DFT results

## GeTiO3 [Amm2]
r2SCAN results
volume: 12.2 Å³/atom

## hcp Au
MACE-MPA-0 (machine-learned potential) results
volume: 18.1 Å³/atom
measured: volume = 17.77 Å³/atom (diffraction)

## ZrMoC2 [P4/mmm]
MACE-MPA-0 (machine-learned potential) results
volume: 11.6 Å³/atom

## 4H diamond (C)
MEAM (force field) results
volume: 5.6 Å³/atom
measured: C (Fd-3m): volume = 5.67 Å³/atom (293 K, diffraction)

## Pb2HfTiO6 [Pmm2], -0.8% biaxial strain in the (001) plane
PBE results
volume: 13.9 Å³/atom

## VReSe4 [P-6m2]
PBE+D3(BJ) results
volume: 19.0 Å³/atom

## Au2Cu2InSb [I4mm]
PBE results
volume: 19.0 Å³/atom

## ordered AgCl0.5Br0.5 [P4/mmm]
PET-OMAD-S (machine-learned potential) results
volume: 19.9 Å³/atom